Simulation summary

At the HSE06 level, BaTiN2 (I-42d) (at 5 GPa) shows a theoretical Eg^dir of 2.822 eV. At the HSE06+D3(BJ) level, NbTe₂Br₂ (P-1) (+3% biaxial strain in the (001) plane) shows a theoretical Eg^dir of 1.168 eV. Measurements on CdGeAs2 (I-42d) find a band gap of 0.53 eV (0 K). According to B1WC, chalcopyrite CdGeAs2 (I-42d) (remark: doubtful: the run may have ended in a false, metastable or unconverged electronic or spin state) has a theoretical Eg^dir of 0.205 eV. According to GGA-PBEsol, Mg₄SSe₂Te (R3m) has a theoretical Eg^dir of 1.391 eV. According to HSE06, CZTS (P-42m) has a theoretical Eg^dir of 1.050 eV. According to LDA, BiLi₂RbBr₃Cl₃ (P1) (+0.5% biaxial strain in the (100) plane) has a theoretical Eg^dir of 3.494 eV. As measured, ZnS0.2Se0.8 (P63mc) has a band gap of 2.84 eV (nanostructure, UV-vis absorption edge). According to HSE06, Zn₅SSe₄ (R3m) (+1.2% biaxial strain in the (11-20) plane) has a theoretical Eg^dir of 2.385 eV. According to HSE06, AlScN₂ (P4/nmm) has a theoretical Eg^dir of 1.288 eV. At the HISS level, BiCuNa₂ (Cmcm) shows a theoretical Eg^dir of 1.237 eV and a reciprocal of the direction-averaged inverse hole effective mass of 0.401 m_e. According to HSE06, BaRbF₃ (R3c) has a theoretical Eg^dir of 7.573 eV. At the r²SCAN level, AlGa₂InSb₂As₂ (Cm) (-2% uniaxial strain along [001]) shows a theoretical Eg^dir of 0.556 eV. At the DD-r2SCANH level, dehydroxylated pyrophyllite (Al₂Si₄O₁₁) (+1.5% uniaxial strain along [010]) shows a theoretical Eg^dir of 8.791 eV.